Computed values

| Compound | Space group | Case | Functional | Cell volume per atom [Å3/atom] | experiment |
|---|---|---|---|---|---|
| In3SiN | Cmcm | - | DFT (PBEsol) | 18.8 | - |
| BeCuGaTe3 | Cc | - | MACE-MPA-0+D3(BJ) (machine-learned potential) | 25.4 | - |
| Pt8Ag | I4/mmm | - | r2SCAN meta-GGA | 15.6 | - |
| Au4InSn2Sb | I4/mmm | - | rVV10 | 24.8 | - |
| FeTeCl7 | P1 | under an applied pressure of 4 GPa | PET-OMat-S+D3(BJ) (machine-learned potential) | 23.3 | FeTeCl7 (P1) at ambient pressure: volume 29.35 Å³/atom (diffraction) |
| AgCdHgBSe4 | I-4 | uniaxially strained by +3% along [100] | PET-OMAD-S (machine-learned potential) | 23.4 | - |
| BaCdO2 | P4/mmm | - | MACE-MPA-0 (machine-learned potential) | 18.0 | BaCdO2 (Pnma): volume 16.86 Å³/atom (diffraction) |
| GeFBr | P21/m | - | r2SCAN+rVV10 | 23.5 | - |